{"compound": "Al3P2As", "space_group": "Imm2", "method": "GGA-PBEsol", "static ε_r": 10.9}
{"compound": "orthorhombic calcium indium oxide Ca₂In₂O₅", "space_group": "Ima2", "system": "biaxially strained by -0.5% in the (001) plane", "method": "GGA-PBE", "first-shell In bond distance (max.) [angstrom]": 2.272, "lattice strain perpendicular to the (001) planes [%]": 0.343}
{"compound": "Cd2Zn8S8TeSe", "space_group": "Pm", "system": "+0.75% uniaxial strain along [100]", "method": "HSE06@PBE", "calculated band gap [eV]": 1.52}
{"compound": "tetragonal tungsten trioxide", "space_group": "P4/nmm", "system": "biaxially strained by -3% in the (001) plane", "method": "GGA-PBEsol", "lowest ω_opt(Γ) (< 0 if imaginary) [1/cm]": -157.4}
{"compound": "tetragonal praseodymium magnesium tin oxide Pr₂MgSnO₆", "space_group": "P4/mmm", "method": "MACE-MPA-0 (machine-learned potential)", "remark": "without LO-TO splitting", "highest optical phonon frequency at Γ [1/cm]": 804, "expt.": "Pr2MgSnO6 (P21/c): highest zone-centre phonon 660.1 cm⁻¹ (polycrystal, 295 K, Raman)"}
{"compound": "ZnSiN2", "space_group": "P21/c", "method": "GGA-PBE", "remark": "doubtful", "hole effective mass (harmonic mean over directions) [mₑ]": 1.181}
{"compound": "tetragonal CdSnSSe", "space_group": "P4/mmm", "method": "GGA-PBEsol", "density of electronic states g(E) within roughly 0.2 eV on either side of the Fermi level [states/eV per atom]": 0.187, "average electron speed at the Fermi level [10⁵ m/s]": 7.425}
{"compound": "monoclinic Y₂GeSiO₇", "space_group": "Cm", "system": "+2% uniaxial strain parallel to [001]", "method": "HSE06@PBE", "calculated minimum vertical band gap [eV]": 6.349}